Relaxed structures from a DFT study of interstitial Si in MoSe2 (P63/mmc)

They can include metastable forms and reference structures, such as a clean host or a free molecule. Learned potentials proposed many of the starting structures, and made any amorphous part.

A periodic cell (Mo38Se76Si, charge -1, atomic moments summing to 0.8 μB), relaxed in r2SCAN+rVV10:
115
Lattice="-11.5687 -8.5875 0 -13.2214 5.725 0 -6.6107 0 -13.0926" pbc="T T T"
Se -16.494 -7.655 -11.497
Se -21.52 -4.761 -11.456
Se -14.841 -4.751 -11.459
Se -18.179 -4.741 -11.488
Se -8.286 0.933 -11.489
Se -19.844 3.773 -11.466
Se -24.788 -4.778 -11.402
Se -26.396 -1.916 -11.432
Se -23.134 -1.895 -11.399
Se -19.842 -1.865 -11.438
Se -16.515 -1.878 -11.425
Se -13.218 -1.909 -11.392
Se -9.94 -1.934 -11.419
Se -18.176 0.947 -11.402
Se -14.865 0.945 -11.396
Se -11.599 0.938 -11.421
Se -24.783 0.953 -11.395
Se -21.495 0.952 -11.401
Se -16.485 3.776 -11.441
Mo -18.181 -6.689 -9.869
Mo -14.841 -6.671 -9.827
Mo -26.44 -3.82 -9.757
Mo -23.141 -3.814 -9.754
Mo -19.863 -3.79 -9.831
Mo -16.505 -3.806 -9.816
Mo -18.18 -0.961 -9.752
Mo -8.267 -0.973 -9.812
Mo -19.834 1.901 -9.756
Mo -9.931 1.906 -9.814
Mo -18.167 4.719 -9.844
Mo -13.219 -3.82 -9.745
Mo -24.781 -0.953 -9.738
Mo -14.87 -0.955 -9.736
Mo -11.565 -0.957 -9.743
Mo -21.484 -0.948 -9.742
Mo -23.138 1.905 -9.735
Mo -16.517 1.897 -9.745
Mo -13.222 1.905 -9.738
Se -16.479 -7.691 -8.271
Se -18.204 -4.729 -8.251
Se -8.274 0.946 -8.211
Se -21.47 -4.779 -8.128
Se -14.892 -4.79 -8.12
Se -11.571 -4.77 -8.073
Se -26.457 -1.902 -8.107
Se -23.131 -1.914 -8.078
Se -19.832 -1.928 -8.104
Se -16.526 -1.932 -8.101
Se -13.214 -1.914 -8.076
Se -9.893 -1.895 -8.094
Se -18.181 0.947 -8.088
Se -21.476 0.959 -8.076
Se -14.871 0.951 -8.07
Se -11.544 0.964 -8.096
Se -19.822 3.83 -8.132
Se -16.54 3.819 -8.112
Se -13.222 3.824 -8.084
Se -17.896 -6.563 -6.248
Se -11.592 -6.682 -4.791
Se -23.117 -3.831 -4.77
Se -13.26 -3.825 -4.767
Se -9.922 -3.795 -4.798
Se -21.476 -0.961 -4.795
Se -18.183 -0.975 -4.762
Se -14.889 -0.964 -4.791
Se -11.554 -0.936 -4.772
Se -19.835 1.945 -4.774
Se -16.544 1.927 -4.795
Se -13.215 1.916 -4.797
Se -14.902 4.791 -4.764
Se -14.931 -6.689 -4.678
Se -19.786 -3.858 -4.682
Se -16.578 -3.85 -4.675
Se -8.247 -0.876 -4.696
Se -4.979 -0.885 -4.69
Se -9.856 1.901 -4.694
Si -6.669 1.917 -4.17
Mo -13.213 -7.617 -3.084
Mo -21.496 -4.764 -3.06
Mo -14.879 -4.761 -3.052
Mo -11.57 -4.767 -3.138
Mo -8.274 -4.767 -3.142
Mo -23.142 -1.897 -3.138
Mo -19.853 -1.899 -3.092
Mo -16.512 -1.895 -3.083
Mo -13.223 -1.895 -3.13
Mo -9.913 -1.914 -3.102
Mo -6.618 -1.905 -3.065
Mo -18.183 0.956 -3.131
Mo -14.882 0.961 -3.147
Mo -11.585 0.974 -3.101
Mo -16.539 3.805 -3.095
Mo -13.235 3.821 -3.131
Mo -18.177 -4.645 -2.884
Mo -8.383 0.897 -2.891
Mo -4.871 0.914 -2.901
Se -11.546 -6.662 -1.466
Se -23.18 -3.791 -1.463
Se -13.189 -3.79 -1.459
Se -9.926 -3.833 -1.475
Se -6.62 -3.849 -1.465
Se -11.58 -0.951 -1.464
Se -21.511 -0.929 -1.47
Se -18.185 -0.933 -1.455
Se -14.853 -0.921 -1.466
Se -16.526 1.885 -1.47
Se -13.258 1.918 -1.474
Se -14.874 4.764 -1.457
Se -4.947 -1.045 -1.356
Se -14.788 -6.642 -1.345
Se -19.919 -3.74 -1.347
Se -16.451 -3.736 -1.335
Se -8.287 -1.059 -1.35
Se -6.623 1.913 -1.306
Se -10.032 1.95 -1.349

A periodic cell (Mo38Se76Si, charge +1, atomic moments summing to 0.8 μB), relaxed in r2SCAN+rVV10:
115
Lattice="-11.5687 -8.5875 0 -13.2214 5.725 0 -6.6107 0 -13.0926" pbc="T T T"
Se -24.796 -4.762 -11.453
Se -21.496 -4.762 -11.451
Se -14.862 -4.762 -11.452
Se -26.434 -1.897 -11.45
Se -23.138 -1.904 -11.456
Se -19.834 -1.911 -11.452
Se -16.524 -1.911 -11.456
Se -13.22 -1.899 -11.456
Se -9.928 -1.909 -11.45
Se -21.485 0.946 -11.451
Se -18.183 0.944 -11.452
Se -24.786 0.959 -11.452
Se -14.882 0.958 -11.456
Se -11.579 0.967 -11.451
Se -16.519 3.816 -11.45
Se -16.515 -7.622 -11.441
Se -18.18 -4.757 -11.45
Se -8.273 0.965 -11.443
Se -19.834 3.809 -11.442
Mo -18.178 -6.664 -9.787
Mo -14.844 -6.658 -9.768
Mo -26.445 -3.807 -9.791
Mo -23.141 -3.808 -9.793
Mo -19.838 -3.817 -9.79
Mo -16.522 -3.817 -9.793
Mo -13.218 -3.806 -9.793
Mo -24.785 -0.95 -9.792
Mo -21.487 -0.955 -9.793
Mo -18.176 -0.957 -9.795
Mo -14.875 -0.951 -9.797
Mo -8.276 -0.957 -9.788
Mo -11.571 -0.943 -9.793
Mo -23.134 1.911 -9.791
Mo -19.832 1.876 -9.77
Mo -16.535 1.908 -9.793
Mo -13.23 1.913 -9.795
Mo -9.947 1.931 -9.769
Mo -18.171 4.77 -9.787
Se -16.518 -7.625 -8.131
Se -21.494 -4.756 -8.122
Se -18.179 -4.76 -8.129
Se -14.864 -4.754 -8.123
Se -11.566 -4.765 -8.133
Se -26.428 -1.902 -8.121
Se -23.137 -1.905 -8.131
Se -19.83 -1.908 -8.136
Se -16.524 -1.907 -8.135
Se -13.222 -1.898 -8.135
Se -9.924 -1.906 -8.129
Se -21.49 0.945 -8.123
Se -18.175 0.942 -8.123
Se -14.879 0.957 -8.137
Se -11.586 0.961 -8.124
Se -8.272 0.963 -8.134
Se -19.833 3.81 -8.135
Se -16.523 3.816 -8.129
Se -13.226 3.822 -8.136
Se -18.174 -6.684 -4.957
Se -14.878 -6.678 -4.964
Se -11.567 -6.673 -4.958
Se -23.129 -3.825 -4.959
Se -19.815 -3.823 -4.969
Se -16.521 -3.819 -4.956
Se -13.226 -3.804 -4.97
Se -9.91 -3.808 -4.969
Se -21.476 -0.956 -4.964
Se -18.179 -0.964 -4.958
Se -14.877 -0.955 -4.957
Se -11.57 -0.954 -4.957
Se -8.264 -0.957 -4.962
Se -4.972 -0.96 -4.972
Se -19.834 1.903 -4.96
Se -16.536 1.892 -4.97
Se -13.222 1.898 -4.964
Se -9.906 1.894 -4.971
Se -14.882 4.763 -4.962
Mo -13.23 -7.632 -3.306
Mo -21.454 -4.793 -3.324
Mo -18.17 -4.775 -3.298
Mo -14.866 -4.771 -3.3
Mo -8.267 -4.773 -3.302
Mo -11.568 -4.738 -3.322
Mo -23.125 -1.906 -3.305
Mo -19.829 -1.919 -3.3
Mo -16.525 -1.912 -3.296
Mo -13.224 -1.905 -3.298
Mo -9.913 -1.907 -3.3
Mo -6.616 -1.912 -3.301
Mo -18.183 0.944 -3.3
Mo -8.259 0.946 -3.3
Mo -4.955 0.945 -3.302
Mo -14.879 0.954 -3.3
Mo -11.563 0.955 -3.303
Mo -16.557 3.796 -3.325
Mo -13.222 3.801 -3.306
Se -11.566 -6.671 -1.651
Se -14.885 4.76 -1.652
Se -14.881 -6.678 -1.643
Se -23.127 -3.827 -1.65
Se -19.821 -3.829 -1.642
Se -16.518 -3.82 -1.637
Se -13.217 -3.807 -1.641
Se -9.915 -3.808 -1.641
Se -6.615 -3.822 -1.641
Se -21.473 -0.953 -1.643
Se -18.18 -0.963 -1.637
Se -14.876 -0.951 -1.637
Se -11.566 -0.951 -1.641
Se -8.263 -0.959 -1.637
Se -4.967 -0.965 -1.643
Se -16.538 1.9 -1.641
Se -13.22 1.895 -1.643
Se -9.904 1.9 -1.642
Se -6.605 1.9 -1.64
Si -0.001 -0.001 0

A periodic cell (Mo18Se36Si), relaxed in r2SCAN+rVV10:
55
Lattice="9.916 0 0 4.958 8.5875 0 0 0 13.0926" pbc="T T T"
Se 8.269 0.949 1.666
Se 1.654 0.965 1.689
Se 4.978 0.982 1.684
Se 3.334 3.824 1.682
Se 6.599 3.814 1.682
Se 9.913 3.827 1.681
Se 4.949 6.694 1.669
Se 8.272 6.679 1.677
Se 11.556 6.673 1.689
Mo 9.909 1.912 3.336
Mo 11.572 4.75 3.336
Mo 8.246 4.767 3.336
Mo 6.613 7.633 3.331
Mo 9.901 7.646 3.336
Mo 13.207 7.632 3.338
Mo 3.329 1.928 3.354
Mo 6.602 1.934 3.377
Mo 4.97 4.752 3.374
Se 1.662 0.962 4.99
Se 4.962 0.957 5.019
Se 8.268 0.958 5.001
Se 3.311 3.823 5.018
Se 6.612 3.823 5.025
Se 9.913 3.827 4.997
Se 4.961 6.689 4.995
Se 8.265 6.682 4.991
Se 11.551 6.671 4.992
Se 3.322 1.917 8.095
Se 6.609 1.906 8.094
Se 9.912 1.897 8.09
Se 4.96 4.762 8.09
Se 8.261 4.764 8.061
Se 11.562 4.764 8.067
Se 6.604 7.63 8.085
Se 9.912 7.631 8.066
Se 13.213 7.625 8.098
Mo 4.974 0.942 9.75
Mo 1.665 0.955 9.749
Mo 6.626 3.821 9.749
Mo 9.905 3.834 9.712
Mo 8.272 6.654 9.709
Mo 11.544 6.659 9.732
Mo 8.26 0.956 9.756
Mo 3.301 3.839 9.75
Mo 4.965 6.675 9.752
Se 3.317 1.915 11.396
Se 6.602 1.911 11.409
Se 9.924 1.893 11.418
Se 4.961 4.759 11.405
Se 8.274 4.773 11.403
Se 11.539 4.764 11.404
Se 6.609 7.64 11.418
Se 9.897 7.606 11.402
Se 13.218 7.625 11.398
Si 4.954 8.581 13.09

A periodic cell (Mo18Se36Si, charge +2), relaxed in HSE06:
55
Lattice="9.916 0 0 4.958 8.5875 0 0 0 13.0926" pbc="T T T"
Si 14.869 8.583 -0.001
Se 1.669 0.97 1.683
Se 4.961 0.961 1.677
Se 8.247 0.971 1.677
Se 3.311 3.822 1.677
Se 6.607 3.821 1.67
Se 9.917 3.838 1.673
Se 4.956 6.658 1.675
Se 8.274 6.677 1.671
Se 11.559 6.677 1.676
Mo 3.322 1.921 3.316
Mo 6.593 1.924 3.316
Mo 9.913 1.922 3.304
Mo 4.96 4.75 3.322
Mo 8.254 4.77 3.312
Mo 11.571 4.768 3.314
Mo 6.616 7.628 3.303
Mo 9.91 7.637 3.314
Mo 13.21 7.631 3.306
Se 1.657 0.96 4.935
Se 8.263 0.961 4.939
Se 9.915 3.821 4.947
Se 4.96 6.682 4.94
Se 8.26 6.683 4.948
Se 11.572 6.685 4.949
Se 4.961 0.959 4.958
Se 3.311 3.819 4.963
Se 6.609 3.818 4.962
Se 3.302 1.904 8.137
Se 6.614 1.905 8.137
Se 9.913 1.905 8.146
Se 4.958 4.769 8.14
Se 8.266 4.769 8.124
Se 11.561 4.767 8.123
Se 6.61 7.625 8.147
Se 9.913 7.628 8.127
Se 13.217 7.627 8.152
Mo 1.664 0.957 9.78
Mo 4.964 0.951 9.772
Mo 8.256 0.96 9.783
Mo 3.303 3.821 9.772
Mo 6.62 3.818 9.774
Mo 9.914 3.835 9.764
Mo 4.962 6.666 9.784
Mo 8.281 6.664 9.77
Mo 11.55 6.665 9.77
Se 3.315 1.911 11.409
Se 6.6 1.912 11.415
Se 9.919 1.926 11.411
Se 4.958 4.75 11.413
Se 8.266 4.766 11.416
Se 11.562 4.764 11.409
Se 6.629 7.621 11.408
Se 9.913 7.627 11.409
Se 13.202 7.62 11.402

A periodic cell (Mo18Se36Si, charge +1, net moment 1 μB), relaxed in HSE06 with forces of up to 0.10 eV/Å left:
55
Lattice="9.916 0 0 4.958 8.5875 0 0 0 13.0926" pbc="T T T"
Se 1.662 0.966 1.697
Se 4.968 0.969 1.689
Se 8.253 0.957 1.685
Se 3.322 3.822 1.688
Se 6.604 3.818 1.686
Se 9.914 3.832 1.683
Se 4.951 6.677 1.683
Se 8.273 6.677 1.681
Se 11.56 6.676 1.69
Mo 3.325 1.923 3.332
Mo 6.596 1.929 3.348
Mo 9.909 1.919 3.318
Mo 4.965 4.752 3.347
Mo 8.253 4.769 3.32
Mo 11.57 4.76 3.321
Mo 6.615 7.628 3.315
Mo 9.907 7.639 3.322
Mo 13.21 7.633 3.323
Se 1.658 0.961 4.948
Se 4.959 0.955 4.975
Se 8.264 0.96 4.96
Se 3.308 3.822 4.975
Se 6.611 3.823 4.981
Se 9.915 3.825 4.958
Se 4.96 6.685 4.957
Se 8.264 6.681 4.957
Se 11.561 6.676 4.958
Se 3.313 1.911 8.129
Se 6.609 1.907 8.129
Se 9.913 1.903 8.129
Se 4.959 4.763 8.128
Se 8.262 4.765 8.106
Se 11.565 4.766 8.111
Se 6.609 7.627 8.126
Se 9.914 7.633 8.111
Se 13.216 7.627 8.139
Mo 9.909 3.835 9.739
Mo 8.278 6.658 9.739
Mo 4.967 0.948 9.764
Mo 1.664 0.955 9.763
Mo 8.258 0.96 9.771
Mo 3.303 3.827 9.765
Mo 6.62 3.818 9.766
Mo 4.965 6.669 9.768
Mo 11.549 6.665 9.755
Se 3.314 1.911 11.396
Se 6.601 1.911 11.405
Se 9.923 1.911 11.403
Se 4.959 4.756 11.403
Se 8.269 4.769 11.4
Se 11.552 4.765 11.399
Se 6.621 7.63 11.401
Se 9.905 7.619 11.397
Se 13.212 7.622 11.389
Si 14.872 8.586 13.09

A periodic cell (Mo18Se36Si), relaxed in HSE06 with forces of up to 0.13 eV/Å left:
55
Lattice="9.916 0 0 4.958 8.5875 0 0 0 13.0926" pbc="T T T"
Se 9.916 3.933 1.514
Se 8.362 6.622 1.51
Se 11.484 6.629 1.499
Se 4.962 0.941 1.637
Se 1.688 0.978 1.641
Se 8.237 0.99 1.645
Se 3.297 3.827 1.635
Se 6.622 3.825 1.622
Se 4.973 6.638 1.646
Mo 3.326 1.92 3.257
Mo 6.588 1.926 3.256
Mo 9.922 2.25 3.258
Mo 4.962 4.739 3.258
Mo 8.308 4.797 3.257
Mo 11.51 4.814 3.257
Mo 6.912 7.466 3.256
Mo 12.918 7.458 3.257
Mo 9.923 7.553 3.256
Si 14.868 8.581 3.257
Se 4.963 0.939 4.875
Se 1.689 0.977 4.873
Se 8.237 0.989 4.868
Se 3.296 3.826 4.88
Se 6.624 3.824 4.893
Se 4.973 6.639 4.867
Se 9.916 3.934 5.001
Se 8.362 6.622 5.002
Se 11.484 6.629 5.014
Se 3.305 1.908 8.167
Se 6.61 1.908 8.167
Se 9.916 1.908 8.169
Se 4.957 4.771 8.167
Se 8.26 4.77 8.174
Se 11.571 4.771 8.173
Se 6.61 7.634 8.169
Se 9.917 7.636 8.174
Se 13.223 7.635 8.169
Mo 1.657 0.959 9.805
Mo 4.961 0.961 9.805
Mo 8.267 0.959 9.805
Mo 3.311 3.818 9.805
Mo 6.611 3.818 9.804
Mo 9.92 3.819 9.805
Mo 4.962 6.682 9.804
Mo 8.266 6.684 9.805
Mo 11.575 6.684 9.805
Se 3.305 1.908 11.443
Se 6.61 1.908 11.442
Se 9.916 1.908 11.441
Se 4.957 4.771 11.442
Se 8.26 4.769 11.435
Se 11.572 4.77 11.435
Se 6.61 7.634 11.44
Se 9.917 7.636 11.437
Se 13.224 7.635 11.44

A periodic cell (Mo18Se36Si, charge -1, net moment 1 μB), relaxed in HSE06 with forces of up to 0.16 eV/Å left:
55
Lattice="9.916 0 0 4.958 8.5875 0 0 0 13.0926" pbc="T T T"
Se 1.669 0.94 1.486
Se 4.963 0.932 1.499
Se 8.253 0.938 1.49
Se 3.316 3.82 1.505
Se 6.591 3.812 1.503
Se 9.919 3.821 1.492
Se 4.946 6.656 1.502
Se 8.282 6.676 1.482
Se 11.559 6.673 1.509
Mo 3.326 1.905 3.117
Mo 6.597 1.895 3.124
Mo 9.909 1.89 3.107
Mo 8.243 4.781 3.108
Mo 11.576 4.766 3.131
Mo 6.62 7.588 3.102
Mo 13.211 7.613 3.129
Mo 4.95 4.76 3.151
Mo 9.909 7.62 3.152
Se 1.704 0.893 4.675
Se 8.24 0.935 4.728
Se 9.891 3.858 4.7
Se 4.963 0.952 4.781
Se 3.306 3.804 4.786
Se 6.615 3.808 4.774
Se 4.963 6.676 4.776
Se 8.254 6.663 4.774
Se 11.574 6.67 4.785
Se 10.196 2.003 6.731
Se 4.949 4.771 8.346
Se 3.271 1.889 8.361
Se 6.638 1.883 8.357
Se 8.286 4.754 8.364
Se 11.525 4.752 8.365
Se 9.899 7.625 8.366
Se 6.601 7.667 8.357
Se 13.212 7.675 8.357
Si 9.841 1.918 8.799
Mo 4.952 0.979 9.987
Mo 3.29 3.813 9.974
Mo 6.618 3.806 9.974
Mo 4.949 6.702 9.973
Mo 8.226 6.666 9.992
Mo 11.587 6.668 9.988
Mo 1.729 0.916 10.083
Mo 8.159 0.898 10.108
Mo 9.916 3.932 10.108
Se 4.954 4.772 11.577
Se 9.905 7.629 11.587
Se 3.343 1.937 11.656
Se 6.541 1.94 11.664
Se 9.905 1.909 11.65
Se 8.192 4.798 11.66
Se 11.624 4.798 11.665
Se 6.595 7.58 11.653
Se 13.215 7.563 11.665

A periodic cell (Mo18Se36Si, charge -2), relaxed in HSE06:
55
Lattice="9.916 0 0 4.958 8.5875 0 0 0 13.0926" pbc="T T T"
Se 1.665 0.941 1.48
Se 4.955 0.93 1.486
Se 8.251 0.938 1.48
Se 3.319 3.818 1.496
Se 6.598 3.815 1.495
Se 9.917 3.819 1.48
Se 4.956 6.657 1.495
Se 8.275 6.675 1.482
Se 11.551 6.674 1.487
Mo 3.319 1.897 3.108
Mo 6.588 1.894 3.108
Mo 9.911 1.893 3.102
Mo 4.957 4.76 3.137
Mo 8.254 4.777 3.104
Mo 11.571 4.773 3.108
Mo 6.621 7.603 3.104
Mo 9.908 7.619 3.139
Mo 13.205 7.603 3.107
Se 1.699 0.915 4.693
Se 8.221 0.918 4.696
Se 9.914 3.861 4.697
Se 4.957 0.947 4.773
Se 3.303 3.807 4.769
Se 6.618 3.801 4.766
Se 4.957 6.678 4.766
Se 8.256 6.665 4.77
Se 11.568 6.668 4.773
Se 9.938 1.917 6.721
Se 4.96 4.778 8.348
Se 3.251 1.886 8.37
Se 6.659 1.883 8.369
Se 8.304 4.746 8.374
Se 11.522 4.743 8.372
Se 9.903 7.627 8.375
Se 6.605 7.689 8.373
Se 13.224 7.693 8.369
Si 9.919 1.919 8.812
Mo 4.959 0.987 9.989
Mo 3.303 3.818 9.975
Mo 6.624 3.811 9.979
Mo 4.957 6.704 9.98
Mo 8.227 6.664 10.002
Mo 11.599 6.671 9.991
Mo 1.744 0.907 10.13
Mo 8.184 0.912 10.124
Mo 9.915 3.931 10.13
Se 4.959 4.775 11.581
Se 9.912 7.632 11.586
Se 6.55 1.944 11.667
Se 9.916 1.914 11.675
Se 3.369 1.955 11.666
Se 8.189 4.8 11.67
Se 11.642 4.805 11.664
Se 6.6 7.564 11.672
Se 13.221 7.569 11.668

A periodic cell (Mo18Se36Si, charge +4), relaxed in HSE06 with forces of up to 0.22 eV/Å left:
55
Lattice="9.916 0 0 4.958 8.5875 0 0 0 13.0926" pbc="T T T"
Si 3.315 1.917 0.572
Se 1.531 0.883 1.594
Se 5.096 0.867 1.572
Se 6.637 3.834 1.638
Se 9.888 3.835 1.634
Se 3.3 3.99 1.568
Se 8.264 6.646 1.633
Se 11.559 6.676 1.649
Se 8.265 0.965 1.668
Se 4.967 6.679 1.664
Mo 3.305 1.909 3.241
Mo 6.61 1.943 3.28
Mo 9.91 1.944 3.284
Mo 4.988 4.754 3.279
Mo 8.259 4.766 3.29
Mo 11.526 4.755 3.282
Mo 6.639 7.606 3.284
Mo 9.88 7.601 3.283
Mo 13.211 7.627 3.295
Se 1.677 0.968 4.896
Se 4.94 0.962 4.89
Se 8.261 0.969 4.926
Se 3.304 3.799 4.891
Se 6.61 3.817 4.949
Se 4.971 6.67 4.926
Se 11.55 6.669 4.931
Se 9.914 3.818 4.954
Se 8.264 6.673 4.956
Se 3.305 1.907 8.238
Se 6.614 1.903 8.174
Se 9.912 1.901 8.175
Se 4.957 4.776 8.171
Se 8.265 4.771 8.191
Se 11.567 4.78 8.168
Se 6.604 7.63 8.175
Se 9.922 7.627 8.17
Se 13.217 7.629 8.186
Mo 1.603 0.925 9.832
Mo 5.019 0.918 9.83
Mo 8.267 0.966 9.82
Mo 6.603 3.813 9.813
Mo 9.935 3.812 9.815
Mo 3.305 3.89 9.829
Mo 4.971 6.677 9.819
Mo 8.268 6.699 9.816
Mo 11.563 6.677 9.817
Se 3.309 1.912 11.323
Se 8.263 4.769 11.44
Se 13.218 7.628 11.449
Se 6.634 1.913 11.458
Se 9.891 1.911 11.459
Se 4.975 4.787 11.459
Se 11.546 4.791 11.466
Se 6.602 7.607 11.461
Se 9.923 7.601 11.468

A periodic cell (Mo18Se36Si, net moment 2 μB), relaxed in HSE06:
55
Lattice="9.916 0 0 4.958 8.5875 0 0 0 13.0926" pbc="T T T"
Se 1.669 0.972 1.692
Se 4.958 0.969 1.702
Se 8.268 0.956 1.681
Se 3.315 3.813 1.697
Se 6.599 3.811 1.692
Se 9.915 3.825 1.692
Se 4.955 6.694 1.683
Se 8.266 6.678 1.686
Se 11.56 6.677 1.692
Mo 9.922 1.914 3.331
Mo 4.959 4.757 3.345
Mo 8.249 4.766 3.321
Mo 11.568 4.762 3.325
Mo 6.621 7.642 3.325
Mo 9.905 7.631 3.325
Mo 13.208 7.634 3.325
Mo 3.321 1.923 3.367
Mo 6.598 1.922 3.355
Se 4.965 0.946 4.983
Se 1.656 0.959 4.974
Se 8.269 0.959 4.965
Se 3.307 3.833 4.984
Se 6.604 3.82 4.978
Se 9.913 3.825 4.959
Se 4.962 6.689 4.957
Se 8.264 6.678 4.96
Se 11.56 6.677 4.959
Se 3.314 1.911 8.127
Se 6.61 1.91 8.126
Se 9.911 1.899 8.129
Se 4.961 4.762 8.127
Se 8.27 4.767 8.108
Se 11.567 4.754 8.102
Se 6.604 7.629 8.121
Se 9.908 7.641 8.103
Se 13.217 7.628 8.113
Mo 9.915 3.83 9.741
Mo 8.275 6.666 9.731
Mo 11.553 6.664 9.719
Mo 8.253 0.946 9.762
Mo 1.665 0.954 9.761
Mo 4.969 0.956 9.761
Mo 3.306 3.825 9.761
Mo 6.624 3.821 9.765
Mo 4.952 6.674 9.755
Se 3.314 1.911 11.394
Se 6.607 1.909 11.4
Se 9.919 1.894 11.402
Se 4.959 4.763 11.395
Se 8.274 4.776 11.394
Se 11.558 4.775 11.389
Se 6.606 7.631 11.405
Se 9.916 7.618 11.384
Se 13.204 7.616 11.394
Si 4.956 8.586 13.09

A periodic cell (Mo18Se36Si, charge +2), relaxed in DD-RSH-CAM:
55
Lattice="9.916 0 0 4.958 8.5875 0 0 0 13.0926" pbc="T T T"
Si 14.869 8.583 -0.001
Se 1.669 0.971 1.682
Se 4.961 0.961 1.676
Se 8.248 0.971 1.676
Se 3.311 3.823 1.676
Se 6.607 3.821 1.669
Se 9.917 3.838 1.672
Se 4.956 6.658 1.674
Se 8.274 6.677 1.671
Se 11.559 6.677 1.675
Mo 3.322 1.921 3.316
Mo 6.593 1.924 3.316
Mo 9.912 1.922 3.304
Mo 4.96 4.75 3.322
Mo 8.254 4.77 3.312
Mo 11.571 4.768 3.314
Mo 6.616 7.628 3.303
Mo 9.91 7.637 3.314
Mo 13.21 7.631 3.306
Se 1.657 0.96 4.936
Se 8.263 0.961 4.94
Se 9.915 3.821 4.948
Se 4.96 6.682 4.94
Se 8.26 6.683 4.949
Se 11.572 6.685 4.95
Se 4.961 0.96 4.958
Se 3.312 3.819 4.964
Se 6.609 3.818 4.963
Se 3.302 1.904 8.136
Se 6.614 1.905 8.137
Se 9.913 1.904 8.145
Se 4.958 4.769 8.139
Se 8.266 4.769 8.124
Se 11.561 4.767 8.123
Se 6.61 7.625 8.146
Se 9.913 7.628 8.127
Se 13.217 7.626 8.152
Mo 1.664 0.957 9.78
Mo 4.964 0.951 9.772
Mo 8.256 0.96 9.783
Mo 3.303 3.821 9.772
Mo 6.62 3.818 9.774
Mo 9.914 3.835 9.764
Mo 4.962 6.666 9.784
Mo 8.281 6.664 9.77
Mo 11.55 6.665 9.77
Se 3.315 1.911 11.409
Se 6.6 1.912 11.415
Se 9.919 1.926 11.412
Se 4.958 4.749 11.414
Se 8.266 4.766 11.417
Se 11.561 4.764 11.41
Se 6.629 7.62 11.409
Se 9.913 7.627 11.41
Se 13.202 7.619 11.403

A periodic cell (Mo18Se36Si, charge +1, net moment 1 μB), relaxed in DD-RSH-CAM with forces of up to 0.11 eV/Å left:
55
Lattice="9.916 0 0 4.958 8.5875 0 0 0 13.0926" pbc="T T T"
Se 1.662 0.966 1.696
Se 4.969 0.969 1.689
Se 8.253 0.958 1.684
Se 3.322 3.823 1.687
Se 6.604 3.818 1.685
Se 9.914 3.832 1.682
Se 4.951 6.677 1.682
Se 8.273 6.677 1.681
Se 11.56 6.676 1.689
Mo 3.325 1.923 3.332
Mo 6.596 1.929 3.348
Mo 9.908 1.919 3.318
Mo 4.965 4.752 3.347
Mo 8.253 4.769 3.32
Mo 11.57 4.76 3.321
Mo 6.615 7.628 3.315
Mo 9.907 7.639 3.322
Mo 13.209 7.632 3.323
Se 1.658 0.961 4.949
Se 4.96 0.955 4.976
Se 8.265 0.961 4.961
Se 3.308 3.822 4.976
Se 6.611 3.823 4.981
Se 9.915 3.825 4.959
Se 4.961 6.685 4.957
Se 8.264 6.681 4.958
Se 11.561 6.676 4.958
Se 3.313 1.911 8.128
Se 6.609 1.907 8.128
Se 9.913 1.902 8.128
Se 4.958 4.763 8.127
Se 8.262 4.765 8.105
Se 11.565 4.766 8.11
Se 6.609 7.627 8.125
Se 9.914 7.633 8.11
Se 13.216 7.627 8.138
Mo 9.909 3.835 9.739
Mo 8.278 6.658 9.739
Mo 4.967 0.948 9.764
Mo 1.664 0.955 9.763
Mo 8.258 0.96 9.771
Mo 3.303 3.828 9.765
Mo 6.62 3.819 9.766
Mo 4.965 6.669 9.768
Mo 11.549 6.665 9.755
Se 3.314 1.911 11.397
Se 6.601 1.911 11.405
Se 9.923 1.911 11.404
Se 4.959 4.756 11.404
Se 8.269 4.769 11.401
Se 11.552 4.765 11.399
Se 6.621 7.63 11.402
Se 9.905 7.619 11.398
Se 13.212 7.622 11.39
Si 14.872 8.586 13.09

A periodic cell (Mo18Se36Si), relaxed in DD-RSH-CAM with forces of up to 0.13 eV/Å left:
55
Lattice="9.916 0 0 4.958 8.5875 0 0 0 13.0926" pbc="T T T"
Se 9.916 3.933 1.513
Se 8.362 6.622 1.508
Se 11.485 6.63 1.496
Se 4.962 0.94 1.637
Se 1.688 0.978 1.64
Se 8.237 0.991 1.644
Se 3.297 3.828 1.634
Se 6.623 3.825 1.621
Se 4.973 6.637 1.645
Mo 3.325 1.919 3.257
Mo 6.588 1.925 3.256
Mo 9.922 2.251 3.258
Mo 4.961 4.739 3.258
Mo 8.308 4.797 3.257
Mo 11.509 4.815 3.257
Mo 6.913 7.466 3.256
Mo 12.918 7.458 3.257
Mo 9.924 7.551 3.256
Si 14.867 8.58 3.257
Se 4.963 0.939 4.875
Se 1.689 0.977 4.875
Se 8.237 0.99 4.87
Se 3.295 3.827 4.88
Se 6.624 3.824 4.894
Se 4.973 6.638 4.868
Se 9.917 3.934 5.002
Se 8.362 6.622 5.004
Se 11.485 6.63 5.016
Se 3.305 1.908 8.166
Se 6.61 1.907 8.166
Se 9.916 1.907 8.169
Se 4.957 4.771 8.166
Se 8.26 4.769 8.173
Se 11.571 4.771 8.172
Se 6.61 7.634 8.168
Se 9.916 7.636 8.173
Se 13.223 7.635 8.168
Mo 1.657 0.959 9.805
Mo 4.961 0.961 9.805
Mo 8.267 0.959 9.805
Mo 3.311 3.818 9.805
Mo 6.611 3.818 9.804
Mo 9.92 3.819 9.805
Mo 4.962 6.682 9.804
Mo 8.266 6.684 9.805
Mo 11.575 6.685 9.805
Se 3.305 1.908 11.444
Se 6.61 1.908 11.443
Se 9.916 1.908 11.441
Se 4.957 4.771 11.443
Se 8.26 4.769 11.436
Se 11.572 4.77 11.436
Se 6.609 7.634 11.441
Se 9.917 7.636 11.438
Se 13.224 7.634 11.441
